DFT results

We ran mBJ on Na2MgSe2 (Ibam) and found that its calculated energy band gap is 4.0 eV.

We ran HSE06@PBE on NaBiS2 (#65) and found that its calculated energy band gap is 1.7 eV. In the lab, NaBiS2 (alloy, Fm-3m) shows a band gap of 1.4 eV (nanostructure, optical absorption).